Computed values

[DFT (PBEsol)] Pt4GeSi3 [Cm]: volume per atom = 15.3 Å³ per atom
[DFT (PBE)] β-GaN: modulus of rigidity (Hill average) = 102.6 GPa, Hill Young's modulus EH = 256.8 GPa, energy difference ΔE with respect to the wurtzite phase = 5.37 meV/atom, ν_VRH = 0.251, theoretical Vickers hardness (Hv, empirical model) = 15.50 GPa [experiment: Knoop hardness 1830 kgf/mm² (zincblende); GaN (F-43m): Young's modulus 293 GPa (film, Berkovich nanoindentation); GaN (P63mc): shear modulus 123 GPa (isotropic average of measured elastic constants), Poisson's ratio 0.255 (isotropic average of measured elastic constants)]
[SevenNet-0 (machine-learned potential)] Zr4CP4 [I4/mmm], +1.5% biaxial strain in the (001) plane: volume per atom = 24.1 Å³ per atom
[DFT (PBE)] CaMnF4 [I4/mcm], +2.4% biaxial strain in the (001) plane, other dimensions held: mean nearest-neighbor separation = 2.140 Å, shortest Mn–neighbor distance in the first coordination shell = 2.086 Å, first-shell Mn bond distance (max.) = 2.086 Å
[PET-OMat-S (machine-learned potential)] α-quartz SiO2: volume per atom = 13.3 Å³ per atom [experiment: volume 13.03 Å³/atom (diffraction)]
[r2SCAN+rVV10] ThZn2 [P6/mmm]: volume per atom = 21.1 Å³ per atom [experiment: volume 21.23 Å³/atom (diffraction)]
[HSE06@PBE] CsPbBr3 [Amm2], -1.2% uniaxial strain along [010]: theoretical energy band gap = 2.28 eV
[PW91] SbAsN2, 2D form: IP = 4.91 eV
[PET-OMat-S (machine-learned potential)] Mn2FeTe3 [R32]: volume per atom = 21.6 Å³ per atom
[DFT (PBE)] TiTa2W3 [P2/m], +1.2% biaxial strain in the (100) plane: volume per atom = 17.0 Å³ per atom
[PBEsol+D3(BJ)] InAlN2 [P3m1]: θD^el = 519.9 K
[MEAM (force field)] Fe2CoNi [R-3m]: volume per atom = 11.4 Å³ per atom